Simulation summary

1. CsPt2P2 (I4/mmm, #139): GGA-PBE net magnetization 0.00 Bohr magnetons per atom
2. CaBe2P2 (P-3m1, #164): r²SCAN calculated bandgap energy 1.00 eV
3. V7W3Si6 (P-62m), interstitial He: DFT-LDA He binding energy (one added atom) -1.77 eV, relaxation volume of one He interstitial 2.6 Å³, change in total cell magnetisation on addition of one helium atom 0.00 μ_B
4. ScOF (Pca21, #29): r2SCAN+rVV10 self-trapping energy of the electron polaron 0.51 eV, separation between the self-trapped electron level and the bottom of the conduction band 1.53 eV, electron polaron migration barrier 0.07 eV
5. silicon containing 10^17.3 Ga atoms/cm³ and 10^16 P atoms/cm³, heat-treated at 600 °C following growth in a 10^−4 bar hydrogen ambient at 1100 °C: VASP (PBEsol) log₁₀ of the valence-band hole concentration in cm⁻³ 17.24, acceptor level measured from the valence-band edge 0.0362 eV, common logarithm of the solubility per cubic centimeter 20.22, supersaturation of the dopant -1.04 eV
6. Sr2MgH6 (P-3, #147): r²SCAN calculated direct band gap 3.74 eV
7. Ge-doped GaPO4 (ATS topology) with a charge-balancing proton: our DFT code (rVV10) magnitude of the NH3 adsorption energy 117 kJ/mol, magnitude of the H2O adsorption energy 65.2 kJ/mol, magnitude of the PH3 adsorption energy 46.0 kJ/mol, diameter of the largest free sphere (Df) 6.0 Å
8. Si(111) terminated with 2/3 I and 1/3 H: GGA-PBEsol ΔE of the grafting reaction -0.440 eV per site
9. TiC/1.8 nm HfO2/0.74 nm SiO2 gate stack (cap plane: 2 Sc, O plane: 3 N): GGA-PBEsol ideal work of adhesion 6.92 J/m^2
10. RbSiHS (P21/m, #11), (001) face: r2SCAN+rVV10 E_vac − E_VBM 3.66 eV
11. alpha-CdSO4 (Pmn21): r2SCAN+rVV10 calculated bandgap energy 4.03 eV
12. ⅓ F + ⅓ H + ⅓ NH2 on the Si face of 3C-SiC(111) at −3% strain: our DFT code (LDA) (remark: counted from the hydrogen-terminated face) Δ(surface stress) -0.165 N/m
13. PrPt6B2 (P6/mmm): r²SCAN (remark: 4f moments left out) net magnetization 0.00 Bohr magnetons per atom
14. LaNi4In (F-43m), (100) surface, no spin: r²SCAN surface energy per unit area 1.30 J/m^2
15. PbMo6S8 Chevrel phase, (11-20) face: r²SCAN electron work function 5.31 eV
16. orthorhombic ScRuSi: r²SCAN calculated bandgap energy 0.00 eV; vs experiment: band gap = 0 eV (a metal, no gap)
17. Cs2EuBr4 (I4/mmm, #139): r2SCAN+rVV10 (remark: the magnetic order is undecided) net magnetization 1.00 Bohr magnetons per atom
18. ZnTe, doped with 10^17.9 cm⁻³ P, grown at 650 °C with anion share 0.3: our DFT code (r2SCAN) log₁₀ of the valence-band hole concentration in cm⁻³ 17.78, acceptor level measured from the valence-band edge 0.0447 eV, supersaturation of the dopant -0.758 eV
19. Th2Si3Te (Ama2, #40), (010) face: r2SCAN+rVV10 surface energy per unit area 0.33 J/m^2
20. rhombohedral BS, (0001) face: r²SCAN E_vac − E_VBM 5.78 eV
21. LiZnAlF6 (P2, #3): r²SCAN net magnetization 0.00 Bohr magnetons per atom
22. Cs3InV2O8 (P-3m1): HSE calculated direct band gap 5.10 eV
23. LiMgPd (P4mm, #99), (001) face: r²SCAN surface energy per unit area 0.40 J/m^2
24. Ni4Si3 (Immm, #71): r²SCAN cell volume per atom 11.0 Å³/atom
25. PbGeTe2 (R3m), (01-12) surface: r2SCAN+rVV10 surface energy per unit area 0.44 J/m^2
26. Be ZIF with H at position 2 and Cl at 4 and 5: r2SCAN-D4 largest included sphere diameter 7.27 Å
27. CsLaRh4As4 (P4/mmm, #123): r2SCAN+rVV10 net magnetization 0.03 Bohr magnetons per atom
28. calcite-type AlBO3, gap: HSE06, wavelength: 193, thickness: 500: r2SCAN with independent particles and HSE06's gap polarization anisotropy of the absorption onset 0.11 eV, absorption coefficient at 193 nm 0.00 per μm, electronic contribution to the relative permittivity at the independent-particle level 2.92, Abbe number 92.9
29. ZrCuSiP (P4/nmm, #129): r²SCAN cell volume per atom 15.2 Å³/atom
30. LiMg6Zn2ScO10 (C2/m, #12): r²SCAN calculated bandgap energy 4.50 eV
31. TaSbAs (P4/nmm, #129): r²SCAN net magnetization 0.00 Bohr magnetons per atom
32. CsSiN2H (Cmcm, #63): r2SCAN+rVV10 net magnetization 0.00 Bohr magnetons per atom